Compound; Space group; experiment; Functional; Remark; Formation energy per atom [eV atom⁻¹]
ZnSiP2; Cm; ZnSiP2 (I-42d): formation enthalpy -123.9 kJ/mol; TM; doubtful: the cell isn't fully relaxed; -0.2
RbCrF6; R-3; -; GGA-PBEsol; -; -2.5
ZnAs2; I4_122; ZnAs2 (P21/c): formation enthalpy -73.61 kJ/mol, or -0.2543 eV/atom (emf of a molten-salt cell); PET-OMAD-S (machine-learned potential); -; -0.1
AuTe2S; Cm; -; GGA-PBEsol; -; 0.0
ZrV2C2; Immm; -; RPA@r2SCAN; -; -0.7
Ti4AuC2S; P-6m2; -; DFT-LDA; -; -1.1
CaAl2C2; P-3m1; -; GGA-PBEsol; -; -0.3
Ca3Zn3BiSb2H3; R3; -; GGA-PBEsol; -; -0.5
HfInZn; P4/nmm; -; HSE; doubtful: it includes the strain energy of another functional's geometry; 0.0
Ba2IBr3; P-4m2; -; r2SCAN+D3(BJ); doubtful: it includes the strain energy of another functional's geometry; -2.6
MoPtZn; P4mm; -; GGA-PBEsol; -; -0.2
La2AgCu; Amm2; -; GGA-PBEsol; -; -0.2
SnCdTe2; P3m1; -; r2SCAN+rVV10; -; -0.2
CoCuSn2; P-3m1; -; r²SCAN; -; 0.1
SrFeN; P4/nmm; -; GGA-PBEsol; -; -0.2
Ga5P2Sb3; I-4m2; -; r²SCAN; -; -0.3